Computed values

Q: What does r2SCAN give for titanium dioxide (TiO₂) in Pbcn?
A: The average volume per atom is 10.3 Å³/atom.
Experiment gives TiO2 (P42/mnm) a volume of 10.39 Å³/atom (300 K, diffraction).

Task: estimate the r2SCAN result for Mg₄TiO₅ in I4/mmm.
Answer: average volume per atom 9.5 Å³/atom

Q: What does r2SCAN give for FePd₆Pt₄Cd in P4/mmm?
A: The average volume per atom is 15.2 Å³/atom.

Task: estimate the r²SCAN+U result for CuTcO₄ in Fd-3m.
Answer: average volume per atom 13.3 Å³/atom

Q: What does r2SCAN give for Sr₂HgGa in Fm-3m?
A: The average volume per atom is 30.3 Å³/atom.

Task: estimate the r²SCAN+rVV10 result for MoReON₃H₂ in Pm.
Answer: average volume per atom 9.1 Å³/atom

Q: What does HSE06 give for BeZnSi₂As₄ in C2?
A: The average volume per atom is 20.2 Å³/atom.

Q: What does r²SCAN+rVV10 give for LiAl₃As₂S₂ in Pmc2₁?
A: The average volume per atom is 21.3 Å³/atom.

Task: estimate the r2SCAN result for Na3SrTa4O12 in Im-3.
Answer: average volume per atom 12.1 Å³/atom

Q: What does r²SCAN+rVV10 give for Pt₂ZnAl in I4/mmm?
A: The average volume per atom is 14.1 Å³/atom.

Q: What does r2SCAN give for Ca₃TiO₅ in P4/mmm?
A: The average volume per atom is 13.1 Å³/atom.

Q: What does HSE06+D3 give for BaBeTe₂ in I-42d?
A: The average volume per atom is 28.9 Å³/atom.